Simulation summary

## Rb4SSe (space group P4/mmm), +1% biaxial strain in the (001) plane
r²SCAN results
lowest optical phonon frequency at Γ (imaginary shown as negative): 48.17 cm⁻¹
mean clamped-ion dielectric constant: 3.037
n_∞ (orientational average): 1.743
birefringence (n_e − n_o): 0.000

## gamma-TiCu
LDA results
atomic volume: 13.3 Å^3/atom
measured: volume = 14.22 Å³/atom (diffraction)

## triclinic AgCdVSO₃ (space group No. 1), on the lattice of AgZnVSO3
GGA-PBEsol results
remark: doubtful
avg. NN distance at the Cd site (3 neighbors): 2.167 Å

## NiCo4Pd (space group P2/m)
PET-OMat-S (machine-learned potential) results
incompressibility: 186 GPa